{"formula": "zinc vanadium oxide (Zn2VO4)", "sg": "C2/m", "xc": "PBEsol+SOC", "largest local spin magnetic moment μ_spin [μB]": 1.005, "largest orbital moment magnitude on any atom [μB]": 0.049}
{"formula": "francium osmium fluoride (FrOsF6)", "sg": "R-3m", "case": "+2% isotropic strain within the (10-10) plane", "xc": "r2SCAN", "largest local spin magnetic moment μ_spin [μB]": 1.677, "energy difference ΔE with respect to the unstrained lattice [meV atom⁻¹]": 1.364, "mean biaxial stress (tension positive) [GPa]": 0.549}
{"formula": "silver copper iron oxide (AgCuFe2O4)", "sg": "P-6m2", "xc": "HSE06", "remark": "doubtful: the run may have ended in a false, metastable or unconverged electronic or spin state", "largest local spin magnetic moment μ_spin [μB]": 0.976}
{"formula": "copper(II) molybdate-III", "sg": "P-1", "case": "-4.5% isotropic strain within the (010) plane", "xc": "r2SCAN", "remark": "not the ground state; doubtful: two programs disagree under PBEsol", "largest local spin magnetic moment μ_spin [μB]": 0.684, "energy difference ΔE with respect to the unstrained lattice [meV atom⁻¹]": 31.38}
{"formula": "lithium iron bromide (LiFeBr4)", "sg": "Cmmm", "xc": "WC", "largest local spin magnetic moment μ_spin [μB]": 3.506}
{"formula": "strontium manganese antimonide (SrMn2Sb2)", "sg": "P-3m1", "xc": "HISS", "remark": "not the ground state; doubtful: it relaxed to a cell whose proportions differ from the given one's by over 8%", "largest local spin magnetic moment μ_spin [μB]": 4.745}
{"formula": "MoVSe4", "sg": "P-6m2", "xc": "BEEF-vdW", "largest local spin magnetic moment μ_spin [μB]": 1.017}
{"formula": "Rb2VCl3F", "sg": "Immm", "case": "+0.8% uniaxial deformation along [001]", "xc": "PBEsol", "remark": "not the ground state", "largest local spin magnetic moment μ_spin [μB]": 2.315, "energy difference ΔE with respect to the unstrained lattice [meV atom⁻¹]": 0.219, "uniaxial stress (+ tensile, − compressive) [GPa]": 0.353}
{"formula": "iron(II) carbodiimide (FeCN2)", "sg": "P-6m2", "xc": "r2SCAN", "largest local spin magnetic moment μ_spin [μB]": 3.503}
{"formula": "potassium iron oxide (KFeO3)", "sg": "R3", "xc": "mBJ", "largest local spin magnetic moment μ_spin [μB]": 2.314}
{"formula": "magnesium manganese mercury telluride (MgMn2Hg2Te5)", "sg": "Imm2", "case": "constrained to the MgCd2Hg2Te5 lattice", "xc": "r²SCAN+rVV10", "largest local spin magnetic moment μ_spin [μB]": 4.618}
{"formula": "plutonium trichloride (PuCl3)", "sg": "P63/m", "xc": "sX-LDA", "largest local spin magnetic moment μ_spin [μB]": 5.001}
{"formula": "lead manganese iodide (Pb2MnI6)", "sg": "P-31m", "xc": "HSE06", "largest local spin magnetic moment μ_spin [μB]": 4.552}
{"formula": "ordered MgMnSe0.5Te1.5", "sg": "P-4m2", "xc": "r²SCANh", "remark": "not the ground state", "largest local spin magnetic moment μ_spin [μB]": 4.520}
{"formula": "WV2S2Se4", "sg": "Cm", "case": "constrained to the WMo2S2Se4 lattice", "xc": "HSE06+D3(BJ)", "largest local spin magnetic moment μ_spin [μB]": 1.317}
{"formula": "GdCuOSe", "sg": "P4/nmm", "case": "uniaxial [100] strain of +2.25%, laterally clamped", "xc": "AM05+U", "largest local spin magnetic moment μ_spin [μB]": 6.865}
{"formula": "manganese beryllium zinc oxide (MnBeZn2O4)", "sg": "I-42m", "case": "-0.8% uniaxial deformation along [110]", "xc": "r²SCAN+rVV10", "largest local spin magnetic moment μ_spin [μB]": 4.159, "energy difference ΔE with respect to the unstrained lattice [meV atom⁻¹]": 0.289, "uniaxial stress (+ tensile, − compressive) [GPa]": -1.107}
{"formula": "NiZrF6", "sg": "Fm-3m", "case": "+1.5% biaxial strain in the (001) plane, other dimensions held", "xc": "AM05", "largest local spin magnetic moment μ_spin [μB]": 1.712, "energy difference ΔE with respect to the unstrained lattice [meV atom⁻¹]": 5.232, "mean biaxial stress (tension positive) [GPa]": 3.244}
{"formula": "barium copper oxide (BaCu3O4)", "sg": "Cmmm", "case": "+1% isotropic strain within the (010) plane", "xc": "r2SCAN", "largest local spin magnetic moment μ_spin [μB]": 0.568, "energy difference ΔE with respect to the unstrained lattice [meV atom⁻¹]": 1.650, "mean biaxial stress (tension positive) [GPa]": 1.732}
{"formula": "CuMg2As2O8", "sg": "P-1", "xc": "mTASK", "largest local spin magnetic moment μ_spin [μB]": 0.698}
{"formula": "niobium vanadium fluoride (NbVF6)", "sg": "I4/mmm", "xc": "v2-sregTM", "largest local spin magnetic moment μ_spin [μB]": 2.356}
{"formula": "CrSiTe3", "sg": "R-3", "case": "+0.8% uniaxial strain along [1-100]", "measured": "unstrained CrSiTe3 (rhombohedral van der Waals layered, R-3): ordered moment = 2.8 μB (single crystal, for Cr, 2 K, isothermal magnetization)", "xc": "rVV10", "largest local spin magnetic moment μ_spin [μB]": 3.122, "energy difference ΔE with respect to the unstrained lattice [meV atom⁻¹]": 0.451, "uniaxial stress (+ tensile, − compressive) [GPa]": 0.628}
{"formula": "LaFeF6", "sg": "Fm-3m", "case": "-0.8% biaxial strain in the (110) plane", "xc": "CAM-B3LYP", "largest local spin magnetic moment μ_spin [μB]": 4.281, "energy difference ΔE with respect to the unstrained lattice [meV atom⁻¹]": 0.980, "mean biaxial stress (tension positive) [GPa]": -1.020}
{"formula": "cesium neodymium oxide (CsNdO2)", "sg": "R-3m", "case": "under 4 GPa", "xc": "PBE0-1/3", "largest local spin magnetic moment μ_spin [μB]": 2.852}
{"formula": "magnesium vanadium oxide (MgVO3)", "sg": "Cmcm", "case": "-3% uniaxial deformation along [001]", "xc": "r2SCAN", "largest local spin magnetic moment μ_spin [μB]": 0.787, "energy difference ΔE with respect to the unstrained lattice [meV atom⁻¹]": 8.365, "uniaxial stress (+ tensile, − compressive) [GPa]": -6.455}
{"formula": "ZrTiClF5", "sg": "I4mm", "xc": "HSE06", "remark": "not the ground state", "largest local spin magnetic moment μ_spin [μB]": 1.488}
{"formula": "barium ruthenium indium oxide (Ba2RuInO6)", "sg": "Fm-3m", "case": "biaxially strained by +1.5% in the (111) plane, cell otherwise fixed", "xc": "LDA", "remark": "not the ground state", "largest local spin magnetic moment μ_spin [μB]": 1.838}
{"formula": "BaCoAsO6", "sg": "P312", "case": "constrained to the BaRhAsO6 lattice", "xc": "HISS", "largest local spin magnetic moment μ_spin [μB]": 2.025}
{"formula": "copper silver cobalt bromide (CuAgCoBr4)", "sg": "I-4", "xc": "r²SCANh", "largest local spin magnetic moment μ_spin [μB]": 2.605}
{"formula": "cesium lithium manganese telluride (CsLiMnTe2)", "sg": "I-4m2", "xc": "LDA+U+SOC", "remark": "not the ground state", "largest local spin magnetic moment μ_spin [μB]": 4.522, "largest orbital moment magnitude on any atom [μB]": 0.018}
{"formula": "EuMg6In2", "sg": "P4/mmm", "xc": "r2SCAN", "largest local spin magnetic moment μ_spin [μB]": 6.527}
{"formula": "rubidium chromium sulfide (RbCrS2)", "sg": "R3m", "xc": "WC", "largest local spin magnetic moment μ_spin [μB]": 2.967}